Simulation summary

rev-vdW-DF2 predicts that B$_{2}$AsN in No. 115 ((001)-plane biaxial strain: +1%) (remark: doubtful: the gap is so narrow that the bands may be crossed or inverted) has a calculated direct gap E$_{g}$,dir of 0.043 eV.

AM05 predicts that SrCuO$_{6}$I in No. 149 (remark: doubtful) has a ΔH$_{f}$ of -1.00 eV per atom.

DFT-PBEsol predicts that KZrPO5 in C2/c has a ΔH$_{f}$ of -2.76 eV per atom.

hybrid DFT (HSE06) predicts that Ca3PbS4 in P4/mmm (at 2 GPa) has a calculated direct gap E$_{g}$,dir of 1.679 eV.

hybrid DFT (HSE06) predicts that Cs$_{2}$CaTeS in No. 46 has a theoretical density of 3.469 g/cc, an avg. NN distance r$_{NN}$ of 3.099 Å, a lattice parameter a of 7.532 Å, a lattice constant b of 8.152 Å, a lattice parameter c of 14.52 Å and an average distance from Te to its 2 nearest neighbors of 3.085 Å.

PET-OMAD-S (machine-learned potential) predicts that CaAg$_{2}$In in No. 123 has a lowest zone-centre optic mode frequency (negative when imaginary) of 48.39 1/cm.

optB88-vdW gives MnSiO$_{3}$ in No. 148 (remark: doubtful: it includes the strain energy of another functional's geometry) a ΔH$_{f}$ of -2.34 eV per atom. Experiment gives MnSiO3 (P-1) a formation enthalpy of -315.7 kcal/mol (298 K, crystalline).

hybrid DFT (HSE06) gives NaICl$_{2}$ in No. 194 a mean atomic volume of 33.1 Å³/atom.

r²SCAN+SOC predicts that BiBr$_{3}$ in No. 12 ((001)-plane biaxial strain: -0.5%) has a calculated band-gap energy of 2.15 eV.

DFT (r2SCAN) gives B2 RuZr a lattice parameter a of 3.259 Å, a theoretical density of 9.223 g/cc, an avg. NN distance r$_{NN}$ of 2.823 Å and an average distance from Zr to its 8 nearest neighbors of 2.823 Å. Measurements on it find a = 3.253 Å (diffraction).

LAK gives InGaSb$_{2}$P$_{4}$ in No. 38 (remark: doubtful: it includes the strain energy of another functional's geometry) a ΔH$_{f}$ of 0.10 eV per atom.

PET-OMat-S (machine-learned potential) predicts that IrPtNi2Ge2 in P4mm has an elastic stiffness c44 of 49.68 GPa, a ν$_{H}$ of 0.371, a polycrystalline longitudinal sound velocity of 4.575 km s⁻¹, a speed of sound (shear waves, polycrystal) of 2.070 km s⁻¹ and a θ$_{D}$ from the mean sound velocity of 290.7 K.

HISS predicts that BaSbO$_{3}$ in No. 148 has a hole eff. mass (directional harmonic avg.) of 0.578 m0.

DFT-PBEsol gives C49 ZrSi$_{2}$ (+1.5% axial strain in the [100] direction) a lowest zone-centre optic mode frequency (negative when imaginary) of 152.7 1/cm.

DFT-PBEsol predicts that TaVSn2 in I4mm (remark: without LO-TO splitting) has a highest phonon wavenumber at q = 0 (without LO–TO splitting) of 224 1/cm.

MS0 predicts that Na$_{2}$ScSbS$_{4}$ in No. 10 (lattice fixed to that of Na$_{2}$ScSbSe$_{4}$) has a calculated band-gap energy of 1.72 eV.

DFT-PBEsol predicts that WO$_{2}$ in No. 225 (+1% equibiaxial strain in (001), other strain components zero) has a lowest zone-centre optic mode frequency (negative when imaginary) of -200.6 1/cm.

DFT (r2SCAN) gives rock-salt VC in Fm-3m a DOS within ~0.4 eV of E$_{F}$ of 0.543 states/eV per atom, a polycrystalline shear modulus in the Voigt-Reuss-Hill approximation of 232.3 GPa, an isotropic Young's modulus in the Voigt–Reuss–Hill (VRH) scheme of 561.7 GPa, an elastic stiffness c11 of 671.2 GPa, an elastic stiffness c12 of 146.8 GPa and an elastic stiffness c44 of 214.3 GPa. As measured, it has a shear modulus of 157 GPa (298 K) and a Young's modulus of 430 GPa (polycrystal, ultrasonic).

DFT-PBEsol predicts that Al$_{5}$P$_{2}$AsBi$_{2}$ in No. 5 has a mean atomic volume of 24.9 Å³/atom.

DFT (r2SCAN) predicts that LaYAuGe in No. 38 has a ΔH$_{f}$ of -0.94 eV per atom.

OFR2 predicts that YGa in No. 63 (lattice fixed to that of YSi) has a DOS within ~0.2 eV of E$_{F}$ of 0.750 states/eV per atom and a mean magnitude of the group velocity on the Fermi surface of 3.143 10⁵ m/s.

DFT-PBEsol gives CsClF in No. 139 an elastic stiffness c33 of 51.67 GPa, an elastic stiffness c44 of 5.11 GPa, a ν$_{H}$ of 0.321, a polycrystalline longitudinal sound velocity of 2.881 km s⁻¹, a speed of sound (shear waves, polycrystal) of 1.478 km s⁻¹ and a θ$_{D}$ from the mean sound velocity of 162.6 K.

DFT (r2SCAN) predicts that KTlCu$_{4}$Nb$_{2}$S$_{8}$ in No. 6 (+2% equibiaxial strain in (100), other strain components zero) (remark: without LO-TO splitting) has a highest phonon wavenumber at q = 0 (without LO–TO splitting) of 443 1/cm.

rev-vdW-DF2 gives Al$_{3}$N$_{2}$Sb in No. 156 a ΔH$_{f}$ of -0.88 eV per atom.

r²SCAN+D3(BJ) predicts that ordered Hg$_{0.25}$Zn$_{0.75}$Te in No. 8 has a mean atomic volume of 29.7 Å³/atom.

DFT (r2SCAN) gives BaSrCaFeO5 in Imm2 (at 2 GPa) (remark: doubtful) a magnetic moment per atom of 0.44 μB per atom.

PET-OMAD-S (machine-learned potential) gives AgLa$_{2}$Y in No. 123 a ΔH$_{f}$ of -0.03 eV per atom.

DD-RSH-CAM gives KMg4Sb3 in R-3m a calculated direct gap E$_{g}$,dir of 1.407 eV.

SevenNet-0 (machine-learned potential) gives NiCo$_{4}$ in No. 87 a mean atomic volume of 11.0 Å³/atom.

N12 gives LaAgBi$_{2}$ in No. 129 (remark: doubtful: it relaxed to a cell whose proportions differ from the given one's by over 8%) a ΔH$_{f}$ of -0.65 eV per atom.

HSEsol predicts that CoNiAl2 in Cm (on the lattice of PtNiAl2) has a DOS within ~0.2 eV of E$_{F}$ of 0.280 states/eV per atom, a spin polarization near the Fermi level of -32.09 % and a maximum site-projected spin moment of 1.733 Bohr magnetons.

DFT (r2SCAN) gives MgCu5 in P-62m a phonon-limited basal-plane resistivity at 300 K of 4.310 micro-ohm cm, a phonon-limited resistivity along the c axis at 300 K of 3.031 micro-ohm cm, an EPC constant λ of 0.215 and a mean free path of electrons at 300 K of 22.20 nm.